First-principles data

At the MACE-MPA-0 (machine-learned potential) level, In2Ba2P2O (I4/mmm) shows a lowest ω_opt(Γ) (< 0 if imaginary) of -61.30 cm-1.
According to WC, Bi2Sr2O7 (C2/m) (remark: doubtful: it includes the strain energy of another functional's geometry) has a formation energy per atom of -1.59 eV per atom.
At the r2SCAN+SOC level, La5ZnS8 (I-4) shows a cell volume per atom of 23.8 Å3/atom.
At the rVV10 level, C10H6F6N2O2 (P-1) (at 2 GPa) shows a cell volume per atom of 9.0 Å3/atom. In the lab, C10H6F6N2O2 (P-1) at ambient pressure shows a volume of 10.64 Å³/atom (294 K, diffraction).
According to DFT-PBEsol, Cu2BaS2 (I4/mmm) (+3.6% [001]/[100] shear strain) (remark: without LO-TO splitting) has a highest Γ-point phonon frequency of 303 cm-1.
According to DFT (r2SCAN), Al3Rh5 (Cmmm) (-0.5% equibiaxial strain in (001)) has a largest Al–ligand distance in the first coordination shell of 3.189 Å and an ε⊥ (normal to the (001) plane) of 0.438 %.
At the hybrid DFT (HSE06) level, MoAsP (P2/c) shows a calculated bandgap energy of 0.00 eV.
At the hybrid DFT (HSE06) level, Mo8Cu (I4/mmm) shows a DOS near EF (about ±0.2 eV) of 0.585 states/eV per atom.
According to r2SCAN50, ZnHg5Se5Te (P3) (+3% (0001) biaxial strain, out-of-plane dimension fixed) has a calculated bandgap energy of 2.29 eV.
At the PET-OMat-S (machine-learned potential) level, Al2Ga2Sc3N7 (R3m) shows a formation energy per atom of -1.16 eV per atom.
At the rVV10 level, IrCrTe (Cmcm) shows a DOS near EF (about ±0.2 eV) of 0.436 states/eV per atom, a VRH shear modulus G of 43.60 GPa, a modulus of elasticity (Hill average) of 104.0 GPa and a polycrystalline Poisson's ratio ν (Hill average) of 0.193.
According to DFT (r2SCAN), B2 IrAl (Pm-3m) (at 4 GPa) has a DOS near EF (about ±0.2 eV) of 0.241 states/eV per atom and a Fermi-surface average of vF of 4.809 10⁵ m/s.
At the DFT-PBEsol level, GaCoSc3 (P63/mmc) shows a DOS near EF (about ±0.2 eV) of 0.861 states/eV per atom.
At the hybrid DFT (HSE06) level, Y3Mg5 (I4/mmm) shows a calculated bandgap energy of 0.00 eV.
According to SevenNet-0 (machine-learned potential), Hf2CBi (P63/mmc) has a VRH shear modulus G of 47.37 GPa, a modulus of elasticity (Hill average) of 125.5 GPa, a stiffness matrix element C11 of 205.9 GPa, a stiffness matrix element C12 of 88.67 GPa, a stiffness matrix element C13 of 78.81 GPa and a stiffness matrix element C33 of 172.3 GPa.
At the GFN1-xTB (tight binding) level, Al4Ga2P5As (Cm) (+3% equibiaxial strain in (001)) shows a cell volume per atom of 22.6 Å3/atom.